First-principles data

compound  symmetry  theory  remark  result  lab value
BaZnOS  Cmcm  Boltzmann equation in r2SCAN  -  relative coherence contribution to the lattice thermal conductivity at 300 K (BTE, r2SCAN) 4.82 %; ratio of maximum to minimum directional lattice thermal conductivity at 300 K from the Boltzmann transport equation with the r2SCAN functional 1.60; worst-direction phonon thermal conductivity k_ph at 300 K (Boltzmann transport, r2SCAN) 2.56 W/m·K; average frequency-normalised phonon linewidth at 300 K (Boltzmann transport, r2SCAN) 3.14 %; average lattice thermal conductivity at 300 K (r2SCAN) 3.3 W/m·K  -
orthorhombic La2SrO4  Cmce, #64  HSE06 with spin-orbit coupling where it matters, averaged at 300 K, over all directions  -  HSE06 mean hole effective mass m_h* 1.83 mₑ  -
beta-Si3N4  -  hybrid DFT (HSE06)  -  atomic volume 10.4 Å³/atom  volume = 10.39 Å³/atom (150 K, diffraction)
Co9S8  Fm-3m  DFT (r2SCAN)  the magnetic order is undecided  net magnetic moment μ 0.00 Bohr magnetons per atom  -
KTa3O8  P21/c  hybrid DFT (HSE06)  -  calculated minimum vertical gap between the valence and conduction bands 5.11 eV  -
orthorhombic Bi6In2Sr5(120) slab  Pbam, #55  r2SCAN+rVV10  -  electron work function 3.52 eV  -
tetragonal Ag3Hf(001) slab  P4/nmm, #129  DFT (r2SCAN)  -  electron work function 4.14 eV  -
monoclinic Sc6S5  C2/m, #12  r2SCAN with the coupling to phonons  -  linear specific heat coefficient γ_el (r2SCAN, incl. any SOC correction) 16.70 mJ/(mol K²)  -
o'-P2O5  -  r2SCAN+rVV10  -  maximum phonon frequency ω_max at the Gamma point (no NAC) 1403 cm⁻¹; absolute Raman efficiency of the dominant line in the 120–400 cm⁻¹ window 16.6 10⁻⁹ per cm and steradian; area of the dominant Raman band in the 120–400 cm⁻¹ window normalised to the whole-spectrum area 8 %; combined scattering efficiency of all Raman peaks from 120 to 400 cm⁻¹ (longitudinal optical phonons omitted) 62.5 10⁻⁹ per cm and steradian  -
orthorhombic Sn4CoLa2  Amm2, #38  DFT (r2SCAN)  -  calculated energy band gap 0.00 eV  -
monoclinic IrBiO4(110) slab  C2/c, #15  DFT (r2SCAN)  -  surface energy γ 1.06 J m⁻²  -
orthorhombic Bi2Te3  Pnma, #62  HSE06+D3  -  calculated minimum vertical gap between the valence and conduction bands 0.82 eV; volumetric mass density 8.31 g/cm3; signed distance to the hull of all other phases (positive above) 46 meV/atom  Bi2Te3 (R-3m): smallest direct gap = 0.18 eV; Bi2Te3 (tellurobismuthite, R-3m): density = 7.815 g/cm³
rhombohedral FeCuO3  R-3, #148  r2SCAN+U  -  E_form -1.10 eV/atom  -
GaCr2C MAX phase  -  DFT-LDA  -  atomic volume 10.5 Å³/atom  -
monoclinic Fe4MnGe3  Pm, #6  DFT (r2SCAN)  -  atomic volume 13.1 Å³/atom  -
rhombohedral Pd20Te7  R-3, #148  DFT (r2SCAN)  -  width of the photon-energy range with indefinite permittivity 0.00 eV; chroma 4; perceptual lightness L* 77; a* (redness/greenness) 1; b* value 4; plasma energy (minimum over polarisation directions) 2.37 eV  -